DFT results

Crystal  Space group  System  Functional  Remark  Highest zone-center phonon [cm⁻¹]  measured
CdHg5Se3Te3  P3m1  -  Stillinger-Weber (force field)  without LO-TO splitting  207  -
rhombohedral RbCO3  R-3c  -  DFT-LDA  doubtful: it relaxed to a cell whose proportions differ from the given one's by over 8%; without LO-TO splitting  1464  -
orthorhombic ordered In0.5Al0.5Sb  Pmm2  -  PET-OMAD-S (machine-learned potential)  without LO-TO splitting  315  -
monoclinic BaAu2Sb2 (barium gold antimonide)  P21/m  -  GGA-PBEsol  without LO-TO splitting  160  -
cubic Ir-Ag-Cu-Al compound IrAgCuAl  F-43m  cell parameters taken from IrPdCuAl  r²SCAN  without LO-TO splitting  308  -
rhombohedral Ba-Ga compound BaGa  R-3m  under uniaxial strain of -1.5% in the [11-20] direction  PET-OMat-S (machine-learned potential)  without LO-TO splitting  202  -
hexagonal Hf2ZnN (hafnium zinc nitride)  P63/mmc  -  CHGNet 0.3.0 (machine-learned potential)  without LO-TO splitting  475  -
Ti3SnC  Pm-3m  -  DFT-LDA  without LO-TO splitting  657  -
alpha-divanadium pentoxide  Pmmn  biaxially strained by +1.5% in the (100) plane  r²SCAN  without LO-TO splitting  1057  unstrained V2O5 (layered V2O5 (PDF 41-1426), Pmmn): highest zone-centre phonon = 996 cm⁻¹ (powder, operando Raman spectroscopy)
orthorhombic ordered Ga0.75Al0.25As0.5Sb0.5  Pmm2  cell parameters taken from Ga3AlP2Sb2  MACE-MPA-0 (machine-learned potential)  without LO-TO splitting  346  -
monoclinic KLa2NbO6 (potassium lanthanum niobium oxide)  C2/m  biaxially strained by +1% in the (001) plane  GGA-PBEsol  without LO-TO splitting  782  -
hexagonal La-Ag-Al compound LaAg2Al3  P6/mmm  -  GGA-PBEsol  without LO-TO splitting  382  -
15R-carborundum  R3m  under uniaxial strain of +1.6% in the [11-20] direction  r²SCAN  without LO-TO splitting  939  unstrained SiC (15R, R3m): highest zone-centre phonon = 965 cm⁻¹ (Raman)
monoclinic SrCaYAgSe4  P2/m  biaxially strained by -1.6% in the (001) plane  GGA-PBEsol  without LO-TO splitting  238  -
trigonal NbSnS2Se2  P-3m1  biaxially strained by +2.4% in the (0001) plane  r2SCAN+D3(BJ)  without LO-TO splitting  349  -
monoclinic TiF2Cl2  P2/c  pressurized to 4.5 GPa  rVV10  without LO-TO splitting  581  -
rhombohedral V2PdN (vanadium palladium nitride)  R3m  -  PET-OMAD-S (machine-learned potential)  without LO-TO splitting  609  -
rhombohedral Na3Ag3Sb2 (sodium silver antimonide)  R-3m  -  GGA-PBEsol  without LO-TO splitting  224  -
B20 ruthenium monosilicide  -  under uniaxial strain of +0.5% in the [110] direction  HSE  without LO-TO splitting  459  -
orthorhombic RbAgH2Cl4  I222  -  MACE-MPA-0 (machine-learned potential)  without LO-TO splitting  925  -
tetragonal Y2NBi  P4/nmm  biaxially strained by +2% in the (110) plane  r²SCAN  without LO-TO splitting  492  -
CaCu5-type SrPt5  -  +2.4% biaxial strain in (10-10), no Poisson relaxation  CHGNet 0.3.0 (machine-learned potential)  without LO-TO splitting  143  -
InGa3AlSb5  R3m  +1% biaxial strain in the (0001) plane  PET-OMat-S (machine-learned potential)  without LO-TO splitting  306  -
hcp gold  -  under uniaxial strain of -0.5% in the [11-20] direction  HSE12s  doubtful: the k-mesh, or the interpolation on it, may be too coarse; without LO-TO splitting  142  -